Computed values

- NaS$_2$Sm (P4/mmm), -2.4% equibiaxial strain in (001), other strain components zero: GGA-PBE magnetic moment 1.2 Bohr magnetons per atom
- OsSb$_2$V$_4$ (I4/mcm): GGA-PBE magnetic moment 0.0 Bohr magnetons per atom
- PtReSe$_4$ (P3m1), pressurized to 0.5 GPa: rev-vdW-DF2 magnetic moment 0.2 Bohr magnetons per atom
- Cd$_2$CoGa$_3$Ho (P$\bar{4}$m2), -1.5% biaxial strain parallel to (001): GGA-PBE magnetic moment 0.5 Bohr magnetons per atom
- FeNi (I4$_1$/amd): GGA-PBEsol magnetic moment 1.6 Bohr magnetons per atom [experiment: Fe0.5Ni0.5 (alloy, Fm-3m): saturation moment per atom 1.65 μB (magnetisation)]
- K$_2$MnS$_2$ (Ibam), same cell size and shape as Rb$_2$MnS$_2$: PBE0 magnetic moment 1.0 Bohr magnetons per atom
- MnPdAsCl (P3m1), at 4 GPa: GGA-PBE magnetic moment 0.7 Bohr magnetons per atom
- Cu3Au-type MnPt$_3$, same cell size and shape as Pt$_3$Zn: DFT-LDA magnetic moment 1.0 Bohr magnetons per atom [experiment: unstrained MnPt3 (Cu3Au type, Pm-3m): saturation moment per atom 1.01 μB (0 K, ordered state)]
- Co$_4$LaSi$_{12}$ (Im$\bar{3}$): GGA-PBE magnetic moment 0.0 Bohr magnetons per atom
- awaruite (FeNi$_3$), [001] axis strained uniaxially by +1%: GGA-PBEsol magnetic moment 1.2 Bohr magnetons per atom [experiment: unstrained FeNi3 (Pm-3m): saturation moment per atom 1.183 μB (magnetic induction)]
- Mn2CoAuSb2 (R3m): SCAN magnetic moment 1.4 Bohr magnetons per atom
- MoSn2S6 (C2/m): HSE magnetic moment 0.2 Bohr magnetons per atom
- LaFe8Si5 (I4/mcm): GGA-PBE magnetic moment 0.8 Bohr magnetons per atom
- CrO$_4$Ta (I4$_1$md), ferromagnetic configuration: PBE0 magnetic moment 0.5 Bohr magnetons per atom
- Cd$_{13}$Fe (C2/m), [010] axis strained uniaxially by -1.5%: GGA-PBEsol (remark: doubtful) magnetic moment 0.1 Bohr magnetons per atom
- AuCr$_2$O$_4$ (Fd$\bar{3}$m): PBE+U magnetic moment 0.7 Bohr magnetons per atom
- In$_2$MnO$_4$ (Fd$\bar{3}$m), -1.5% biaxial strain parallel to (001): PBE+U magnetic moment 0.0 Bohr magnetons per atom
- B27 BFe, -0.75% biaxial strain parallel to (001): GGA-PBEsol magnetic moment 0.6 Bohr magnetons per atom [experiment: unstrained BFe (Pnma): saturation moment per atom 0.549 μB (powder, magnetometry)]
- CrMnTe2 (Pmma), started as Pmc21: DFT-LDA magnetic moment 1.7 Bohr magnetons per atom
- Ag$_3$Ti (Pm$\bar{3}$m): GGA-PBE magnetic moment 0.5 Bohr magnetons per atom
- TiBiSc2O6 (R32), at 4 GPa: r²SCAN magnetic moment 0.1 Bohr magnetons per atom
- Ni4SiPd3 (Pm), spins ferromagnetic: DFT-LDA magnetic moment 0.0 Bohr magnetons per atom
- LaO$_6$Sr$_2$V (I4/m): PBE+U magnetic moment 0.0 Bohr magnetons per atom
- BaO$_6$Ru$_2$Sr (Fm$\bar{3}$m), -1.5% biaxial strain parallel to (001): GGA-PBE (remark: doubtful) magnetic moment 0.3 Bohr magnetons per atom
- GdN (Fm-3m), +1% biaxial strain in the (110) plane: GGA-PBE magnetic moment 3.5 Bohr magnetons per atom [experiment: unstrained GdN (Fm-3m): saturation moment per atom 3.5 μB]
- Fe$_5$Ni$_3$ (C2), [010] axis strained uniaxially by -1.5%: GGA-PBEsol magnetic moment 1.8 Bohr magnetons per atom [experiment: unstrained Fe0.625Ni0.375 (alloy): saturation moment per atom 1.914 μB (2 K, mean moment, mainly fcc)]
- trigonal TiNbW2Co8 (P3m1), biaxial ε∥ = +2.25%, (11-20) plane: GGA-PBEsol magnetic moment 0.2 Bohr magnetons per atom
- F$_2$Fe (P4$_2$/mnm), [110] axis strained uniaxially by +1%: DFT-LDA (remark: not the ground state) magnetic moment 1.3 Bohr magnetons per atom [experiment: F2Fe (amorphous): saturation moment per atom 1.3 μB (film, approximate; saturated at high field, below 21 K, magnetization)]
- antiperovskite Fe$_2$NNi$_2$ (P4/mmm), +1.2% biaxial strain parallel to (001): GGA-PBE magnetic moment 1.3 Bohr magnetons per atom
- O$_6$RuSr$_2$Zr (I4/m), +4.5% biaxial strain parallel to (001): GGA-PBEsol magnetic moment 0.2 Bohr magnetons per atom
- Cr$_3$Li$_2$O$_8$Te (R$\bar{3}$m), +2.25% biaxial strain parallel to (10$\bar{1}$0): GGA-PBEsol magnetic moment 0.6 Bohr magnetons per atom
- AsCo$_6$P (C2), -1.5% biaxial strain parallel to (010): GGA-PBEsol magnetic moment 0.7 Bohr magnetons per atom